Calculated properties

MoSSe (P-6m2)
functional: B3LYP
calculated band gap: 1.52 eV
measured: MoSSe (Janus 1H monolayer, P3m1): optical gap 1.75 eV (monolayer, 77 K, photoluminescence)

IrCoSi2 (P4/mmm)
functional: PBEsol
calculated band gap: 0.00 eV